Calculated properties

DFT (PBE) gives a 2D slab of Ga₃Te₂S an ionization potential of 5.5 eV.
HSE06 hybrid DFT gives bromine replacing chlorine (BrCl) in a sheet of CdCl₂ (1 in 24) an ionization potential of 8.8 eV.
HSE03 gives Ti₂LaKO₆ (100) in I-42m (5.5 Å film) an ionization potential of 5.9 eV.
revPBE predicts that a 2D slab of ordered GeS₀.₅Se₀.₅ in P2₁/m (1 layer) has an ionization potential of 4.6 eV. In experiments on GeS0.5Se0.5 (alloy, Pnma), the ionisation energy is 5.6 eV (XPS).
HSE06+D3(BJ) predicts that the (11-20) surface of Cd2PCl in R3m (10.8 Å film) has an ionization potential of 5.3 eV.
DFT (PBEsol) predicts that antifluorite Li₂O (111) (16.0 Å film) has an ionization potential of 4.0 eV.
DFT (PBE) predicts that Zn₅MgO₆ (10-10) in P31m (9.9 Å film) has an ionization potential of 6.2 eV.
HSE06 hybrid DFT gives In₃P₂Sb (11-20) in P3m1 (8.7 Å film) an ionization potential of 5.3 eV.
DFT (PBE) gives PbSn₂SeTe₂ (11-20) in P3m1 (8.8 Å film) an ionization potential of 4.4 eV.
HSE06@PBE predicts that ordered Mg₀.₂₅Zn₀.₇₅O (11-20) in P3m1 (6.5 Å film) has an ionization potential of 7.4 eV.
DFT (PBEsol) predicts that Cs₂O (001) in Pnnm (4.2 Å film) has an ionization potential of 1.5 eV.
DFT (PBEsol) predicts that rutile GeO₂ (100) in P4₂/mnm (11.1 Å film) has an ionization potential of 8.3 eV.
r2SCAN meta-GGA predicts that the (001) surface of wolframite-type ScNbO4 in P2/c (5.1 Å film) has an ionization potential of 7.1 eV.
PW91 predicts that tetragonal BaO₂ (001) in I4/mmm (6.9 Å film) has an ionization potential of 4.2 eV.
DFT (PBE) gives the (100) surface of LiZnPS4 in I-4 (11.4 Å film) an ionization potential of 6.1 eV.
WC gives the (001) facet of stolzite (WPbO₄) (11.9 Å film) an ionization potential of 7.0 eV.
DFT (PBE) predicts that AlInAsSb (11-20) in R3m (8.7 Å film) has an ionization potential of 4.9 eV.
HSE06@PBE predicts that the (110) surface of CaMgGe in F-43m (14.4 Å film) has an ionization potential of 3.9 eV.
r2SCAN meta-GGA gives the (0001) surface of h-MgO in P63/mmc (6.3 Å film) an ionization potential of 5.8 eV. When MgO (Fm-3m) is measured, the ionisation energy is 6.7 eV (MIES).
r2SCAN+D3(BJ) predicts that a 2D slab of rhombohedral As (1 layer) has an ionization potential of 5.7 eV.
DFT (PBE) gives a (11-20)-oriented film of AlBAs₂ (about 9 Å thick ({110} on the underlying cubic axes), with Sb for the outermost As) an ionization potential of 4.7 eV.
HSE06@PBE predicts that ordered Ga₀.₅Al₀.₅As (11-20) in P3m1 (6.0 Å film) has an ionization potential of 5.8 eV.
DFT (PBEsol) gives BiNbLi₂O₆ (11-20) in R-3 (5.2 Å film) an ionization potential of 6.8 eV.
HSE06 hybrid DFT predicts that brookite TiO₂ (010) in Pbca (13.9 Å film) has an ionization potential of 8.9 eV. Experiment gives TiO2 (anatase, I41/amd) an ionisation energy of 7.3 eV (valence band maximum relative to vacuum).
HSE06@PBE predicts that ordered Ge₀.₅Si₀.₅O₂ (001) in P2₁ (21.1 Å film) has an ionization potential of 9.5 eV.
DFT-LDA gives a 2D slab of Bi₂Sb₂SeTe₄S (remark: doubtful) an ionization potential of 5.8 eV.
PBE+D3(BJ) gives the (11-20) surface of CdSiAs2 in R3m (8.2 Å film) an ionization potential of 4.7 eV.
DFT (PBE) gives Ta₂BaO₆ (100) in Pbam (6.1 Å film) an ionization potential of 5.3 eV.
DFT (PBEsol) predicts that ordered Mg₀.₅Zn₀.₅O (11-20) in P3m1 (6.5 Å film) has an ionization potential of 5.8 eV.
PBE+D3(BJ) gives a 2D slab of BiSbSeTe₂ in C2/m (2 layers) an ionization potential of 4.9 eV.
DFT (PBE) gives a (001)-oriented film of CrO₂ (about 7 Å thick) an ionization potential of 6.5 eV.
SCAN gives zinc-blende AlP (110) (3.9 Å film) an ionization potential of 6.3 eV.